Within optB86b-vdW, LiMgPdAu (F-43m) is found to have an electronic density of states near the Fermi level (within about 0.2 eV) of 0.326 states/eV per atom, a mean Fermi velocity ⟨v_F⟩ of 8.450 10⁵ m/s, a C11 of 85.21 GPa, a C12 of 93.30 GPa and a C44 of 46.24 GPa.
Within DFT-PBEsol, HfTa₂WC₄ (R3m) is found to have an average volume per atom of 11.0 Å^3/atom.
Within DFT-PBE, Fe₂AuNi (P2/m) is found to have a net spin moment of 1.53 μB per atom.
Within DFT-PBEsol, K₂CuBiI₆ (Fm-3m) is found to have a cell parameter a of 11.63 Å, a calculated density of 4.698 g cm⁻³ and a mean nearest-neighbour distance of 3.065 Å.
Within DFT (r2SCAN), Sr₂HfTiO₆ (Fm-3m) (remark: doubtful) is found to have a mean nearest-neighbour distance of 2.140 Å.
CoNi₄Si₁₀ (Immm) was studied in DFT (r2SCAN), where its electronic density of states near the Fermi level (within about 0.4 eV) equals 0.208 states/eV per atom.
Within PBE+D3(BJ), InGaSSe (P3m1) is found to have a cell parameter a of 3.817 Å, a lattice parameter c of 16.00 Å, a calculated density of 4.861 g cm⁻³ and a mean nearest-neighbour distance of 2.505 Å.
Within SCAN, BaFe₂HfO₆ (R3) is found to have a hole effective mass (harmonic mean over directions) of 1.898 m₀ and a largest atomic spin magnetic moment of 3.968 μB.
Within r2SCAN+D3(BJ), Ga2AlP2As (P3m1) (+2% uniaxial strain along [1-100], other dimensions held) is found to have a calculated direct gap E_g,dir of 1.768 eV.
LaNbO₄ (P-4m2) was studied in PBE0@PBE, where its calculated direct gap E_g,dir equals 4.702 eV. Experimentally, LaNbO4 (C2/c) has an optical gap of 4.35 eV (from a fit that allows for excitons, at an unstated temperature, by diffuse reflectance, on a powder).
Within DFT-PBE, In₆AlSb₇ (R3) (-2.4% equibiaxial strain in (0001)) is found to have a cell parameter a of 12.01 Å, a lattice parameter c of 11.55 Å, a calculated density of 5.421 g cm⁻³, a mean nearest-neighbour distance of 2.774 Å, a shortest Al nearest-neighbour distance of 2.678 Å and a distance from Al to its farthest first-shell neighbor of 2.708 Å.
Within WC, RuPt (P4/mmm) (+1.6% (001) biaxial strain, out-of-plane dimension fixed) (remark: without LO-TO splitting) is found to have a highest Γ-point phonon frequency of 194 cm-1.
ZnSnO₃ (Pnma) (using the CdSnO₃ cell parameters) was studied in PBE+D3, where its electron effective mass equals 0.12 m₀.
A 2D sheet of TiSSe was studied in DFT-PBEsol, where its E_vac − E_F equals 5.49 eV.
Within DFT (r2SCAN), Sr₃Hg₃As₂P (P-6) is found to have an electronic density of states near the Fermi level (within about 0.2 eV) of 0.360 states/eV per atom.
Within DFT-PBE, hexagonal La₂O₃ (under 3 GPa) (remark: doubtful) is found to have a mean nearest-neighbour distance of 2.434 Å.